DFT results

Measurements on Ba2ZnSb2 (Ibam) find a = 7.192, b = 14.133, c = 6.96 Å (200 K, diffraction, on the paper's own axes). Within DFT-PBE, Ba$_2$ZnSb$_2$ (#72) is found to have a ρ of 5.270 g cm⁻³, an average nearest-neighbor distance of 3.045 Å, an a of 7.280 Å, a lattice parameter b of 14.31 Å, a unit-cell edge length c of 7.061 Å and an avg. distance from Sb to its 2 NNs of 2.810 Å.

Within DFT-PBE, the (0 0 1) face of ordered Hf$_{0.5}$Ti$_{0.5}$O$_2$ (#12) (14.5 Å thick layer) (remark: doubtful: it includes the strain energy of another functional's geometry) is found to have a specific surface energy of 0.81 J m⁻².

Within EAM (force field), the (11-20) surface of WMo2 (P-3m1) (6.7 Å film) is found to have a specific surface energy of 2.31 J m⁻².

Within WC, platinum-site zinc ($\mathrm{Zn_{Pt}}$) in L12 NiPt$_3$ (16.7% Zn doping) (remark: doubtful) is found to have a total magnetization of the cell of 1.676 μ_B.

Within PBEsol+D3(BJ), a neutral gallium monovacancy ($\mathrm{V_{Ga}}$) (site 1 of 5) in Ga$_5$AlAs$_6$ (#6) (pure-element reservoirs, 24-atom supercell) (remark: doubtful: it includes the strain energy of another functional's geometry) is found to have a formation enthalpy of 3.40 eV.

The (11$\bar{2}$0) face of HfWN$_2$ (#187) (7.4 Å thick layer) was studied in DFT-PBE, where its vacuum work function equals 4.21 eV.

Within PBE+D3(BJ), an isolated sheet of Hf$_2$ZrS$_4$Te$_2$ (#12) (layer number N = 1) is found to have an E$_{vac}$ − E$_{CBM}$ of 5.05 eV.

Within PBE+D3, a neutral antimony monovacancy ($\mathrm{V_{Sb}}$) (site 3 of 3) in BiSb$_3$Te$_6$ (#8) (30-atom simulation cell) is found to have an average DOS within approximately ±0.4 eV of the Fermi level of 0.221 states/eV per atom.

In experiments on MoFe2B4 (Immm), a = 2.984, b = 3.128, c = 12.7 Å (diffraction, on the paper's own axes). Within DFT-PBEsol, MoFe2B4 (Immm) is found to have an a of 2.959 Å, a lattice parameter b of 3.060 Å, a unit-cell edge length c of 12.49 Å, a ρ of 7.370 g cm⁻³, an average nearest-neighbor distance of 1.929 Å and a shortest interatomic distance of 1.777 Å.

Ti$_3$MoCo$_8$ (#115) was studied in DFT-PBEsol, where its magnetic moment equals 0.22 μ_B/atom.

Within DFT (LDA), an isolated sheet of Bi$_2$Sb$_2$SeTe$_5$ (#6) (number of layers: 2) (remark: doubtful) is found to have an E$_{vac}$ − E$_{CBM}$ of 4.56 eV.

Within DFT (LDA), the (1 1 0) face of CsCl-type MgSc (10.1 Å thick layer) is found to have a N(E$_F$) of 1.680 states/eV per atom.

Within DFT-PBEsol, neutral cadmium on the magnesium site ($\mathrm{Cd_{Mg}}$) (site 2 of 2) in Mg$_4$CdZnO$_6$ (#164) (48-atom simulation cell) is found to have a calculated largest gap near E$_F$ of 1.778 eV and a calculated E$_{gap}$ (HOMO-LUMO) of 1.778 eV.

Within DFT (LDA), the (11$\bar{2}$0) face of MnTiSb$_2$ (#164) (8.0 Å thick layer) (remark: doubtful: it includes the strain energy of another functional's geometry) is found to have a specific surface energy of 1.33 J m⁻².

The (11$\bar{2}$0) face of CSi$_3$ (#156) (11.8 Å thick layer) was studied in DFT (LDA), where its average DOS within approximately ±0.2 eV of the Fermi level equals 0.183 states/eV per atom.

The (110) surface of NbC (F-43m) (6.8 Å film) was studied in DFT-r2SCAN, where its average DOS within approximately ±0.2 eV of the Fermi level equals 0.227 states/eV per atom.

An isolated sheet of Ge$_4$H (chlorine replacing the outermost hydrogen) was studied in DFT-PBEsol, where its E$_{vac}$ − E$_{CBM}$ equals 5.63 eV.

Sb substituting for Se (site 2 of 4) in WSSe (P3m1) (1 in 12) was studied in optB88-vdW (remark: doubtful: the moment doesn't fit the electron count, so bands are partly filled on this k-mesh), where its total magnetization of the cell equals 0.727 μ_B and its maximum spin magnetic moment on a single atom equals 0.092 μ_B.

In experiments on ZrN (Fm-3m), the formation enthalpy is -365.3 kJ/mol (298.15 K). B1 ZrN was studied in DFT-PBE (remark: doubtful: it includes the strain energy of another functional's geometry), where its formation energy equals -1.83 eV atom⁻¹.

Ta$_2$NbC$_3$ (#71) was studied in DFT-r2SCAN, where its average DOS within approximately ±0.2 eV of the Fermi level equals 0.301 states/eV per atom.

Ba$_2$SrCa$_3$Hg$_4$ (#6) was studied in MACE-MPA-0 (machine-learned potential), where its formation energy equals -0.43 eV atom⁻¹.

Within DFT-PBE, neutral molybdenum on the tantalum site ($\mathrm{Mo_{Ta}}$) (site 1 of 2) in Ta$_2$WMoS$_8$ (#25) (pure-element reservoirs, 24-atom supercell) (remark: doubtful: it includes the strain energy of another functional's geometry) is found to have a formation enthalpy of 0.41 eV.

The (1 0 0) face of TiNbO$_4$ (#119) (7.9 Å thick layer) was studied in DFT-PBE, where its magnetic moment equals 0.00 μ_B/atom.

Within HSE06@PBE, the (110) surface of zinc-blende AlP (F-43m) (5.8 Å film) is found to have an E$_{vac}$ − E$_{CBM}$ of 4.93 eV.